Within DFT-r2SCAN, AlCuPt (space group P3m1, #156) is found to have an E_f of -0.37 eV per atom. Within DFT-PBE, AlB2-type niobium diboride is found to have an E_f of -0.69 eV per atom. Experiment gives NbB2 (P6/mmm) a formation enthalpy of -219 kJ/mol (298 K, calorimetry). Within DFT (LDA), Na4IF3 (space group Pm-3m, #221) is found to have an E_f of -2.15 eV per atom. Within DFT-PBEsol, ordered BaTe0.25S0.75 (space group Pm-3m, #221) is found to have an E_f of -1.98 eV per atom. Within DFT-PBEsol, Nb2ZrC3 (space group P-3m1, #164) is found to have an E_f of -0.75 eV per atom. Within DFT-PBEsol, AlB2N2P (space group P3m1, #156) is found to have an E_f of -0.69 eV per atom. W2TaTi (space group P4mm, #99) was studied in DFT-r2SCAN, where its E_f equals 0.00 eV per atom. Within DFT-PBEsol, MoSiAs (space group P4/nmm, #129) is found to have an E_f of -0.34 eV per atom. Cu2KSe2 (space group I4/mmm, #139) was studied in DFT-PBEsol, where its E_f equals -0.53 eV per atom. Al5NbTaTi (space group P4/mmm, #123) was studied in r²SCAN+SOC, where its E_f equals -0.39 eV per atom. LiYSe2 (space group R-3m) was studied in PET-OMAD-S (machine-learned potential), where its E_f equals -1.73 eV per atom. Mo2WNb (space group Fm-3m, #225) was studied in DFT-r2SCAN, where its E_f equals -0.11 eV per atom. Al3GaP2As2 (space group P-4m2, #115) was studied in WC, where its E_f equals -0.47 eV per atom. Cu2YLaO4 (space group P2/m, #10) was studied in rSCAN (remark: doubtful: it includes the strain energy of another functional's geometry), where its E_f equals -2.58 eV per atom. Within DFT-r2SCAN, Sn2CuPd (space group P-3m1, #164) is found to have an E_f of -0.25 eV per atom. InB2N2P (space group P3m1, #156) was studied in DFT-PBEsol, where its E_f equals -0.15 eV per atom.